First-principles data

| formula | space group | case | measured | method | remark | result |
|---|---|---|---|---|---|---|
| GaAlSSe2 | Cc | (010) surface, 23.0 Å film | - | rMS-RPBEl | doubtful: it includes the strain energy of another functional's geometry | E<sub>surf</sub> 0.2 J m-2 |
| Ca<sub>3</sub>YAu<sub>4</sub> | #229 | Mg<sub>Ca</sub>, 1 in 12 | - | AM05 | - | electronic density of states near the Fermi level (within about 0.4 eV) 0.626 states/eV per atom |
| SrRhAs | #198 | (001)-oriented surface, 13.0 Å film | - | HISS | - | electronic density of states near the Fermi level (within about 0.2 eV) 0.337 states/eV per atom |
| Sc8C3N | R-3m | neutral Sc vacancy (next to 3 C), 24-atom cell | - | LDA | - | electronic density of states near the Fermi level (within about 0.4 eV) 0.799 states/eV per atom |
| MnFe<sub>2</sub>Ga | #225 | - | - | PBEsol+SOC | not the ground state | electronic density of states near the Fermi level (within about 0.2 eV) 0.432 states/eV per atom; largest single-site spin moment (m<sub>max</sub>) 2.333 μB; maximum absolute m<sub>orb</sub> over all atomic sites 0.009 μB |
| GeSbTe<sub>3</sub> | - | S<sub>Te</sub> (next to 1 Ge and 2 Sb) in a sheet, 4.17% S | - | r2SCAN | doubtful | work function Φ 5.1 eV |
| SrNb<sub>7</sub>O<sub>9</sub> | #123 | v<sub>Nb</sub><sup>0</sup> (site 2 of 3), 34-atom cell | - | PBEsol | - | electronic density of states near the Fermi level (within about 0.4 eV) 0.246 states/eV per atom |
| Al | #139 | (110)-oriented surface, 16.0 Å film | - | r2SCAN | doubtful | electronic density of states near the Fermi level (within about 0.2 eV) 0.373 states/eV per atom |
| LaNiCuSi<sub>2</sub> | - | (100) film, about 8 Å thick (on the ordered crystal's own axes), with Ag for the outermost Cu | - | PBEsol | - | average nearest-neighbor distance ⟨d<sub>NN</sub>⟩ 2.483 angstrom; z<sub>max</sub> − z<sub>min</sub> of the atomic positions 6.255 angstrom; separation between a replacement atom and the closest atom in the rest of the thin film 2.470 angstrom |
| NdIrSi<sub>3</sub> | #107 | - | - | HSE06 | - | net magnetic moment μ 0.6 Bohr magnetons per atom |
| Sc4CoSb | C2/c | - | - | PBEsol | - | calculated energy of the lowest unoccupied state relative to the highest occupied state 0.000 eV |
| Fe3Al | I4/mmm | (100) surface, 6.0 Å film | - | HISS | doubtful: the run may have ended in a false, metastable or unconverged electronic or spin state | net magnetic moment μ 2.1 Bohr magnetons per atom |
| Ta<sub>4</sub>AlSi | #97 | (100)-oriented surface, 12.4 Å film | - | HSE06 | - | calculated VBM–CBM gap 0.0 eV |
| K<sub>2</sub>VCl<sub>3</sub>F | #71 | S<sub>Cl</sub> (next to 1 V), 1 in 15 | - | r2SCAN | not the ground state | total magnetization of the cell 14 μB; largest single-site spin moment (m<sub>max</sub>) 2.363 μB |
| NiCuTe | - | (001) film, about 12 Å thick (on the ordered crystal's own axes), with Ag for the outermost Cu | - | PBEsol | - | work function Φ 4.2 eV |
| Sr<sub>3</sub>Cr<sub>2</sub>O<sub>8</sub> | #166 | - | a = 5.562, c = 20.221 Å (diffraction) | r2SCAN | - | lattice parameter a 5.554 angstrom; unit cell dimension c 20.18 angstrom |
| Pt<sub>2</sub>Au<sub>19</sub>Cu<sub>14</sub> | #1 | close pair | - | SOGGA | doubtful: it includes the strain energy of another functional's geometry | pair interaction energy (negative = attractive) 0.020 eV |
| anatase TiO2 | I41/amd | (110) surface, 6.7 Å film | TiO2 (anatase, I41/amd): mean surface energy 0.7 J/m² | MACE-MPA-0 (machine-learned potential) | - | E<sub>surf</sub> 1.2 J m-2 |
| IrCo2NiGa4 | R-3m | (11-20) surface, 10.3 Å film | - | PBEsol | - | work function Φ 4.9 eV |
| InCu<sub>3</sub>O<sub>2</sub> | #72 | Cu<sub>In</sub><sup>0</sup>, 36-atom cell | - | r2SCAN | - | maximum host-atom displacement 0.486 angstrom |
| Ba<sub>2</sub>Sn<sub>3</sub>O<sub>8</sub> | #12 | (110)-oriented surface, 11.4 Å film | - | HSE06 | - | calculated smallest valence-to-conduction band gap at the same k-point 3.689 eV |
| Au<sub>9</sub>CuIn<sub>2</sub> | #123 | Ga<sub>Au</sub> (site 4 of 4), 1 in 18 | - | r2SCAN | - | electronic density of states near the Fermi level (within about 0.4 eV) 0.278 states/eV per atom |
| Y<sub>2</sub>RuNi<sub>3</sub>Si<sub>4</sub> | #115 | Ag<sub>Ni</sub> (4-fold site), 1 in 12 | - | r2SCAN | - | electronic density of states near the Fermi level (within about 0.4 eV) 0.368 states/eV per atom |
| BeZn<sub>2</sub>Se<sub>2</sub>Te | #156 | (11-20)-oriented surface, 6.0 Å film | - | HSE12s | - | electron affinity χ 3.6 eV |